DFT results

1. TaNbW6 [Amm2]: DFT (PBEsol) (remark: doubtful: it relaxed to a cell whose proportions differ from the given one's by over 8%) mean atomic volume 16.1 Å³/atom
2. Zn4SSe2Te [Pmm2], at 2 GPa: PET-MAD-S 1.6 (machine-learned potential) mean atomic volume 22.5 Å³/atom
3. Al4BN4As [#160], at a pressure of 1 GPa: PET-OMAD-S (machine-learned potential) mean atomic volume 11.4 Å³/atom
4. lanthanum indium bismuth selenide (LaIn2BiSe4) [#10], -2.4% (010) biaxial strain: DFT (PBEsol) mean atomic volume 28.3 Å³/atom
5. TaPd6Zn [P4/mmm], at 12 GPa: HSE06 hybrid DFT mean atomic volume 14.1 Å³/atom
6. molybdenum titanium vanadium selenide (Mo2TiVSe8) [#25]: rVV10 mean atomic volume 21.5 Å³/atom
7. BN [#216], +1% (111) biaxial strain: DFT (PBEsol) mean atomic volume 6.0 Å³/atom [observed: unstrained BN (F-43m): volume 5.91 Å³/atom (diffraction)]
8. La2Ir3CuGa4 intermetallic [#115], -1% (110) biaxial strain: DFT (PBEsol) mean atomic volume 18.4 Å³/atom